Calculated properties

Compound & Space group & System & measured & Functional & Remark & Result \\
\hline
surface-fluorinated monoclinic HfO2(-111) (F areal density 18.3 nm⁻²) & - & one impact of a neutral 25 eV Ar atom, incident along the normal, aimed at a point 0.1 Å from the middle of the widest gap between the top atoms, on a line that passes 1.73 Å from F 1.0 Å above the top and 1.85 Å from F 0.3 Å above the top, slab at 0 K, at the moment of the greatest force on the projectile & - & r²SCAN+rVV10 on r²SCAN geometries & not checked against measurements; one trajectory, not a mean & system potential energy measured from that of the unperturbed target and the free projectile 17.68 eV \\
cyclo-C(CCH)CCHCHCH adsorption structure on NiAl(110) with Al/Ni surface termination & - & - & - & rev-vdW-DF2 & this method missed its lab check & formation energy relative to CH4(g) and H2(g) 9.06 eV \\
midpoint geometry between the AbA-BcB and AbA-CaC stacking orders of R-type bilayer MoSe2 & - & 8 GPa out-of-plane compression, bottom-to-top site notation, anions capitalized & - & r²SCAN+rVV10 & not checked against measurements & enthalpy relative to AbA BcB stacking 61.28 meV per unit cell; vertical separation between the closest atomic planes of neighboring layers 2.801 Å \\
thermal ALD of Mo on Mo(321) from MoOCl4, then CH3OH & - & doses: 10 Pa for 2 s then 100 Pa for 10 s, with 5 s purges & - & a mean-field microkinetic model on r²SCAN+rVV10//rev-vdW-DF2 (worse than guessing on published processes) & this model missed its lab check; every site acts as a step edge in the model; saturation is unsure, as dense layers rebuild the surface; no growth of Mo, with solid MoO2 favoured; that may be false, as this functional puts deposition too far uphill & net Mo growth per cycle at 100 °C 0.00 atoms/nm²; net Mo growth per cycle at 200 °C 0.00 atoms/nm²; net Mo growth per cycle at 300 °C 0.00 atoms/nm²; net Mo growth per cycle at 400 °C 0.00 atoms/nm² \\
the gas-phase reaction BiH2(OMe) → BiH3 + HCHO & - & - & - & PBE0-D3(BJ) & not checked against measurements & 298 K reaction enthalpy 86.6 kJ/mol; reaction entropy ΔSr (298 K, 1 bar) 142 J/(mol K) \\
gaseous W(OH) & - & name: hydroxotungsten & - & ωB97X-D3(BJ) & a ground state's spin is unsure & net Hirshfeld charge on the W atom 0.10 e; net Hirshfeld charge of the hydroxide ligand -0.10 e; Hirshfeld atomic spin population of tungsten 2.94; Hirshfeld spin density on the hydroxide ligand 0.05 \\
SiO2 on strain-relaxed Si0.75Ge0.25(001) & - & O atom (bonded to 2 Si at 1.60 Å with an angle of 144°; 6.0 Å into the amorphous SiO2 from the interface) in a stack & - & HSE06 ΔSCF & atoms' shifts narrowly missed their lab check; one small model of the interface; the alloy is an ordered stand-in & ΔBE(O 1s) vs. the amorphous SiO2 interior mean -0.06 eV \\
reaction [Fe(H2O)6]²⁺ + C2O4²⁻ ⇌ [Fe(C2O4)(H2O)4] + 2 H2O in aqueous solution & - & ligand, in any protonation state: oxalate & - & LC-ωPBE-D3(BJ)/SMD//B3LYP-D4 with no outer waters & the same calculation in ωB97M-V/SMD missed its lab check; the method's mean absolute error on like measurements is 8.8 log units & decadic logarithm of the complexation constant at 25 °C 14.0 \\
non-crystalline InGaZnO4 & - & O atom (bonded to 1 In, 1 Ga and 2 Zn; 3.72 Å from the defect) at an O vacancy holding one H (charge -1; as H on metal; the missing O was bonded to 1 In, 1 Ga and 2 Zn; nearest metals Zn at 1.9 Å, Zn at 2.1 Å, In at 2.7 Å, Ga at 2.7 Å and Zn at 3.1 Å) & - & r2SCAN & not checked against measurements; a learned potential made the glass; metals trap two of the electrons, and in HSE06 such forms are almost never as stable as charge +1; without the cell's charged background, about 0.2 eV higher per unit of positive charge; with the core hole its sign may differ & initial-state O 1s core-level shift (CLS) from the mean O binding energy in the defect-free film 0.16 eV; change in the atom's initial-state O 1s binding energy on introducing the defect 0.15 eV \\
Zr2Ni12P7 & P-6 & - & a = 8.994, c = 3.575 Å (diffraction) & r2SCAN & - & a-axis lattice constant 8.936 Å; unit-cell edge length c 3.570 Å \\
reaction of Ti(OH)3-NH2 (a model cluster for the oxidized titanium nitride surface) with H2O2 in water that breaks the Ti–N bond without O–O cleavage & - & explicit solvation by 3 further H2O, 1 mol dm⁻³ etchant, mechanism in which the metal first coordinates the new ligand & - & ωB97M-V/C-PCM//B3LYP-D4 & this method missed its lab check; the change with temperature is unreliable; the metal has fewer neighbors than in many solids, so may react far more easily than its film; the metal may hold too few waters; ωB97M-V's barriers on metals are below measured ones & log10 of the Eyring rate constant per bond (s⁻¹) at 80 °C and 1 M etchant 3.7 \\
the reaction CH2CC* → CHCC* + H* on W(110) & - & - & - & rev-vdW-DF2 & - & d(C–H) at the transition state for the bond being cleaved 1.43 Å; magnitude of the imaginary vibrational wavenumber at the saddle point, slab kept rigid 1007 1/cm; net charge on the adsorbate at the saddle point (Bader partitioning) -1.83 e; change in forward activation energy on including zero-point energy -0.17 eV \\